We ran HSE06 on CdNa2O4Zr (space group I-4) and found that its theoretical Eg^dir is 4.529 eV.

We ran HLE17 on Ca2F2Se (space group I4/mmm) and found that its theoretical Eg^dir is 3.477 eV.

When AgBr3I2Tl4 (space group C2/m) (lattice parameters set to Tl4InBr3I2 values) is calculated with HSE06, the theoretical Eg^dir is 3.371 eV.

We ran r²SCAN on In2LiNaTe4 (space group I-4) (sheared by +3% between the [001] and [100] axes) and found that its theoretical Eg^dir is 1.783 eV.

When BrClF2Sr2 (space group P4mm) (lattice parameters set to Ba2F2ClBr values) is calculated with M11, the theoretical Eg^dir is 11.01 eV.

When GePbS6Se2Zr2 (space group Cm) is calculated with LDA (VWN), the theoretical Eg^dir is 0.619 eV.

We ran HSE06 on CdHg4S5 (space group I-4m2) and found that its theoretical Eg^dir is 0.680 eV.

When AsRhSe (space group Pca2_1) (lattice parameters set to RhAsS values) is calculated with r²SCAN, the theoretical Eg^dir is 1.766 eV.

We ran HSE06 on AsGa5P4 (space group R3m) and found that its theoretical Eg^dir is 2.206 eV. When GaP0.8As0.2 (alloy, F-43m) is measured, the smallest direct gap is 2.44 eV (polycrystal, 1e+17 carriers per cm³, 300 K, electroreflectance).

When AgC4K3N4 (space group R3c) is calculated with M06-SX, the theoretical Eg^dir is 6.257 eV.

When Be2P2Sr (space group P-3m1) is calculated with HSE06, the theoretical Eg^dir is 1.800 eV.

We ran mTASK on cadmium silicon diphosphide chalcopyrite and found that its theoretical Eg^dir is 2.340 eV. In experiments on CdSiP2 (I-42d), the smallest direct gap is 2.71 eV (300 K, reflectance spectra).

When AcKSe2 (space group R-3m) ((0001) in-plane biaxial strain of -1%) is calculated with RS-DDH, the theoretical Eg^dir is 4.066 eV.

When MgPbS4SnZn (space group P2/m) (uniaxial strain ∥ [010]: +2.4%, transverse dimensions constant) is calculated with BLYP+D3 (remark: doubtful: the gap is so narrow that the bands may be crossed or inverted), the theoretical Eg^dir is 0.236 eV.

We ran r²SCAN+rVV10 on GeSb2Se4 (space group R-3m) and found that its theoretical Eg^dir is 0.284 eV.

We ran M05-2X on Cd2O6SbY (space group R3) (lattice parameters set to Cd2YBiO6 values) and found that its theoretical Eg^dir is 6.543 eV.

When HfTiSe2Te2 (space group Pm) (+1.5% biaxial strain in the (100) plane) is calculated with HISS (remark: doubtful), the theoretical Eg^dir is 0.377 eV.

We ran RS-DDH on AlN2Sc (space group I4_1/amd) (external pressure of 8 GPa) and found that its theoretical Eg^dir is 2.013 eV.

We ran PBEsol+D3(BJ) on AgBiBr6Li2 (space group R3) and found that its theoretical Eg^dir is 2.648 eV.

When magnesium telluride (MgTe) (space group P4_2/mnm) is calculated with LDA, the theoretical Eg^dir is 2.364 eV. In the lab, MgTe (zincblende, F-43m) shows a band gap of 3.4 eV (direct, low temperature).

We ran LDA on Ge5Si3 (space group R3m) and found that its theoretical Eg^dir is 0.654 eV.

When Cl6SnZr (space group R-3) (uniaxial strain ∥ [0001]: +1.6%, transverse dimensions constant) is calculated with LDA, the theoretical Eg^dir is 2.408 eV.

We ran DD-PBE0 on Ba2O6SnZr (space group I4/m) and found that its theoretical Eg^dir is 6.586 eV. Measurements on BaZr0.5Sn0.5O3 (alloy, Pm-3m) find a band gap of 4.2 eV (UV-vis diffuse reflectance at room temperature).

When Ga4CN2O (space group I-42m) is calculated with HSE06, the theoretical Eg^dir is 2.865 eV.

When chalcostibite copper antimony disulphide is calculated with HSE06, the theoretical Eg^dir is 1.700 eV. Experimentally, it has a smallest direct gap of 1.41 eV (orthorhombic chalcostibite, powder, UV-VIS-NIR diffuse reflectance).

We ran TASK on Al3NP2 (space group P-4m2) and found that its theoretical Eg^dir is 2.813 eV.

When AgAlS3Zn (space group Cm) (lattice parameters set to AgZnGaS3 values) is calculated with HSE06, the theoretical Eg^dir is 2.499 eV.

When Li2MgTe4Th (space group P2/m) is calculated with HSE06, the theoretical Eg^dir is 1.548 eV, the polycrystalline shear modulus in the Voigt-Reuss-Hill approximation is 18.50 GPa, the modulus of elasticity (Hill average) is 46.87 GPa, the VRH Poisson's ratio is 0.267, the polycrystalline longitudinal sound velocity is 3.194 km/s and the speed of sound (shear waves, polycrystal) is 1.801 km/s.

When AlInP2 (space group P-4m2) ((100) in-plane biaxial strain of +1.5%) is calculated with GW (G0W0 from HSE06), the theoretical Eg^dir is 2.280 eV. As measured, Al0.5In0.5P (alloy, F-43m) has a smallest direct gap of 2.69 eV (film, 5 K).

We ran DD-PBE0 on AgGaC4P2N2 (space group Cmm2) and found that its theoretical Eg^dir is 5.910 eV.

When Cs2PbSSe3Zn2 (space group Cm) is calculated with PBEsol+D3(BJ), the theoretical Eg^dir is 1.560 eV.

When AgO2Sc (space group P6_3/mmc) (external pressure of 16 GPa) is calculated with r²SCAN, the theoretical Eg^dir is 3.115 eV.